When Al3Ni (space group Pm-3m) is calculated with EAM (force field), the bulk modulus K is 142 GPa. When a β-germanium(IV) nitride(0001) slab (space group P6_3/m) (6.2 Å thick) is calculated with HSE06@PBE, the ionization potential (IP) is 7.05 eV. When a 3C-gallium(III) phosphide(110) slab (5.8 Å thick) is calculated with r²SCAN, the electron affinity χ is 4.96 eV. Experiment gives it an electron affinity of 3.74 eV ((110) face, photoemission ionisation energy less the band gap). When fluorite calcium fluoride is calculated with PET-MAD-S 1.6 (machine-learned potential), the V/N is 13.5 Å^3/atom. As measured, it has a volume of 13.59 Å³/atom (298 K, diffraction). When monoclinic Sn2Pt2S3Se5 (space group Pm) is calculated with rVV10, the a-axis length is 5.677 Å, the lattice parameter b is 3.803 Å, the cell parameter along the c axis is 13.10 Å, the mass per unit volume is 6.570 g cm⁻³, the avg. NN distance rNN is 2.551 Å and the interaxial angle β in the conventional cell is 91.11 °. We ran GGA-PBEsol on the (100) surface of Re3Ir (space group I4/mmm) (5.8 Å film) and found that its work function Φ is 5.08 eV. When a 2D sheet of Tl2HF is calculated with HSE03 (remark: doubtful), the electron affinity χ is 3.12 eV. When the (110) surface of GeSiO4 (space group I41md) (6.5 Å film) is calculated with GGA-PBEsol, the avg. NN distance rNN is 1.773 Å, the geometric slab thickness excluding atomic radii is 6.216 Å and the shortest interatomic contact is 1.710 Å. We ran r²SCAN on a 2D sheet of zirconium tin sulfide ZrSn2S6 and found that its electron affinity χ is 5.64 eV. When a 2D sheet of gallium(II) sulfide is calculated with PBE+D3, the electron affinity χ is 3.68 eV. When a monoclinic cadmium mercury zinc sulfide CdHgZn2S4(010) slab (space group Cm) (3.9 Å thick) is calculated with PBE+D3 (remark: doubtful: it includes the strain energy of another functional's geometry), the surface formation energy is 0.41 J/m². We ran r²SCAN on an Al-on-Ni substitution (AlNi) in tetragonal ruthenium cobalt nickel silicide RuCoNi2Si8 (space group P4/mmm) (1 out of 4) and found that its density of states N(E) averaged over approximately EF ± 0.4 eV is 0.233 states/eV per atom.